DFT results

As measured, unstrained CrCoPt2 (P4/mmm) has a volume of 13.66 Å³/atom (diffraction). HSE12s predicts that CrCoPt₂ [P4/mmm] (biaxially strained by +3% in the (001) plane) (remark: doubtful: it relaxed to a cell whose proportions differ from the given one's by over 8%) has a mean atomic volume of 15.0 Å³/atom.

PET-MAD-S 1.6 (machine-learned potential) gives Nb₄Ag₃ [P6/mmm] a mean atomic volume of 17.6 Å³/atom.